Computed values

trigonal CoZnO2 in #156 | DFT (PBE) (remark: not the ground state) | ΔEf: -1.03 eV/atom
orthorhombic Ta2O5 in #65, -3.6% biaxial strain parallel to (001), zero out-of-plane strain | DFT (PBEsol) | average nearest-neighbor distance ⟨dNN⟩: 1.887 Å | smallest first-neighbour distance of tantalum: 1.839 Å | maximum first-shell bond length around tantalum: 2.118 Å
monoclinic SnCuO2 in #6 | DFT (PBE) | computed electronic band gap: 0.00 eV
orthorhombic CsKFe4As4 in #65, -2.25% strain along [100], no Poisson relaxation | DFT (PBE) | average nearest-neighbor distance ⟨dNN⟩: 2.570 Å | smallest first-neighbour distance of iron: 2.339 Å | maximum first-shell bond length around iron: 2.341 Å
orthorhombic Ba2SrTi3O9 in #65, at p = 5 GPa | GLLB-SC | computed electronic band gap: 3.86 eV
h-BN in #194, -0.75% [1-100] uniaxial strain | rVV10 | volume: 9.1 Å³/atom; vs expt.: unstrained BN (P63/mmc): volume 9.04 Å³/atom (diffraction)
MgSnN2 in P3m1, on the lattice of MgGeN2 | DFT (PBE) | C33: 318.0 GPa | C44: 29.45 GPa | Poisson's ratio (Voigt–Reuss–Hill average): 0.398 | longitudinal sound velocity vl (polycrystalline): 7.031 km/s | isotropic aggregate VS: 2.898 km/s | Debye temperature ΘD from the average sound velocity: 422.9 K
MgI2 in R-3m, -1.6% biaxial strain in the (0001) plane | vdW-DF | frequency of the lowest Γ-point optical mode (negative values denote imaginary frequencies): 62.72 cm-1
Ta3Al2C3Si2 in R3m, -0.75% biaxial strain in the (10-10) plane | SevenNet-0 (machine-learned potential) | E_strain: 1.082 meV atom⁻¹ | ⟨σ∥⟩ (tension positive): -1.805 GPa
monoclinic GaAl7As4Sb4 in #8, biaxially strained by +3% in the (100) plane | DFT (PBEsol) (remark: doubtful: the gap is so narrow that the bands may be inverted) | me*: 0.08 m_e
orthorhombic PdPtNi2 in #25, at the lattice parameters of FePtNi2 | DFT (PBE) | magnetic moment per atom: 0.55 μB/atom
hexagonal WMoTe4 in #187, +3% biaxial strain parallel to (0001), zero out-of-plane strain | SCAN | directionally averaged hole effective mass (harmonic mean): 1.169 m_e